When NiTa (P4/nmm) is calculated with PET-OMat-S (machine-learned potential) (remark: without LO-TO splitting), the highest zone-center phonon is 233 cm⁻¹.
When BaBiO2I (I4mm) (+4.5% shear strain between [100] and [001]) is calculated with GLLB-SC, the computed smallest direct gap is 4.114 eV.
We ran PBEsol on SnBe<sub>2</sub>GeP<sub>4</sub> (I-4) and found that its hole mass (harmonic mean over directions) is 0.239 m_e, its shear modulus (Hill average) is 57.07 GPa, its Young's modulus (Hill average) is 139.4 GPa, its elastic constant C11 is 138.8 GPa and its elastic constant C12 is 56.13 GPa.
When macedonite (TiPbO<sub>3</sub>) (under biaxial strain of +3% in the (110) plane) is calculated with SCAN+rVV10, the energy relative to the unstrained cell is 13.16 meV/atom and the mean in-plane stress, positive in tension is 5.730 GPa.
When Zn<sub>2</sub>CdSe<sub>3</sub> (Imm2) (under 2 GPa) is calculated with r²SCAN, the computed band gap is 1.56 eV.
When MgPt2Ga (I4/mmm) is calculated with PBEsol, the density of states within about 0.2 eV of the Fermi level is 0.207 states/eV per atom, the mean Fermi velocity is 10.99 10⁵ m/s, the shear modulus (Hill average) is 61.43 GPa, the Young's modulus (Hill average) is 164.7 GPa, the elastic constant C11 is 220.3 GPa and the elastic constant C12 is 169.8 GPa.
When CaK<sub>2</sub>H<sub>3</sub>F (Immm) is calculated with r²SCAN, the formation energy is -1.19 eV per atom.
When Mo<sub>3</sub>NbHf (R3m) (keeping the TaNbMo<sub>3</sub> lattice) is calculated with PBEsol, the phonon-limited resistivity at 300 K is 9.3 μΩ cm.
We ran r²SCAN on Zn<sub>4</sub>CdMgO<sub>6</sub> (P3m1) and found that its electron effective mass is 0.23 electron masses.
When Ni<sub>3</sub>Fe<sub>2</sub>Mn (P2/m) is calculated with PBEsol, the lowest optical phonon at the zone centre (negative if imaginary) is 129.9 cm⁻¹.
We ran r²SCAN on SrLaAgSSe2 (Cmcm) (remark: without LO-TO splitting) and found that its highest zone-center phonon is 242 cm⁻¹.
We ran PET-OMAD-S (machine-learned potential) on Ta<sub>2</sub>SrK<sub>2</sub>O<sub>7</sub> (I4/mmm) and found that its volume is 14.3 Å³ per atom. As measured, it has a volume of 14.42 Å³/atom (diffraction).
We ran HSE06 on LaAg<sub>5</sub>Ba<sub>2</sub>Se<sub>5</sub>S (Cm) (remark: doubtful: it includes the strain energy of another functional's geometry) and found that its formation energy is -1.21 eV per atom.
When MgTe (F-43m) (+2% uniaxial strain along [110]) is calculated with r²SCAN, the lowest optical phonon at the zone centre (negative if imaginary) is 233.9 cm⁻¹, the mean lattice thermal conductivity at 300 K is 19.68 W/(m K) and the mean lattice thermal conductivity at 300 K with a single isotope of each element is 20.99 W/(m K).
When Bi<sub>2</sub>Mg<sub>4</sub>O (I4/mmm) is calculated with r2SCANh, the computed smallest direct gap is 1.425 eV.
We ran HSE06 on PdSiTe (F-43m) and found that its lowest optical phonon at the zone centre (negative if imaginary) is 122.2 cm⁻¹.
When Mg5SSe4 (I4/mmm) is calculated with PBEsol, the static dielectric constant is 17.9.
We ran MACE-MPA-0 (machine-learned potential) on Sr4CdSnP2As2 (Pm) and found that its formation energy is -0.85 eV per atom.
We ran PBEsol on Ga<sub>2</sub>RhRu (P4/mmm) (keeping the RuRhAl<sub>2</sub> lattice) and found that its density of states within about 0.2 eV of the Fermi level is 0.355 states/eV per atom and its mean Fermi velocity is 6.056 10⁵ m/s.
When V3FeO6 (R3) is calculated with r²SCAN, the density of states within about 0.4 eV of the Fermi level is 0.597 states/eV per atom, the spin polarisation near the Fermi level is 55.71 %, the largest spin moment on one atom is 3.618 μB and the energy of mixing from Fe2O3 and V2O3 in the R-3c structure is -41.18 meV/atom.
When CSi<sub>9</sub> (Imm2) is calculated with PBEsol, the density of states within about 0.2 eV of the Fermi level is 0.040 states/eV per atom, the shear modulus (Hill average) is 68.79 GPa, the Young's modulus (Hill average) is 169.1 GPa, the Poisson's ratio (Hill average) is 0.229, the Vickers hardness (empirical estimate) is 10.39 GPa and the longitudinal speed of sound in a polycrystal is 8.875 km/s.
When PtCa<sub>2</sub>Se (P4/mmm) is calculated with PET-MAD-S 1.6+D3(BJ) (machine-learned potential), the shear modulus (Hill average) is 27.71 GPa, the Young's modulus (Hill average) is 70.29 GPa, the elastic constant C11 is 90.60 GPa, the elastic constant C12 is 51.88 GPa, the elastic constant C13 is 14.61 GPa and the elastic constant C33 is 112.1 GPa.
We ran HSE06 on BaLaH5 (C2/c) and found that its mean distance from the H site to its first shell of neighbours is 2.738 Å.
We ran r²SCAN on CsK$_2$OCl (P4/mbm) (on the lattice of RbK2OCl) and found that its computed band gap is 1.03 eV.
When Ag<sub>2</sub>PbSe<sub>2</sub> (P-3m1) is calculated with HSE06, the computed smallest direct gap is 1.096 eV.
We ran AM05 on CdSrOSe (P6<sub>3</sub>mc) and found that its hole mass (harmonic mean over directions) is 0.378 m_e.
We ran PBEsol on Rb3AuI2 (Immm) and found that its formation energy is -1.10 eV per atom.
When θ-TaN is calculated with r²SCAN, the volume is 10.8 Å³ per atom. Experiment gives TaN (P-6m2) a volume of 10.78 Å³/atom (diffraction).
We ran PBEsol on GaIn<sub>2</sub>PSb<sub>2</sub> (P3m1) (keeping the In<sub>2</sub>GaAsSb<sub>2</sub> lattice) (remark: without LO-TO splitting) and found that its highest zone-center phonon is 300 cm⁻¹.
When Ga<sub>7</sub>Zn (Fm-3m) is calculated with PBEsol, the bulk modulus is 63 GPa.
We ran PET-OMAD-S (machine-learned potential) on Zn<sub>4</sub>SSe<sub>2</sub>Te (I-42m) (remark: without LO-TO splitting) and found that its highest zone-center phonon is 295 cm⁻¹.
We ran MACE-MPA-0 (machine-learned potential) on Ag<sub>2</sub>Sb<sub>2</sub>SeS<sub>5</sub> (Cm) and found that its volume is 22.9 Å³ per atom.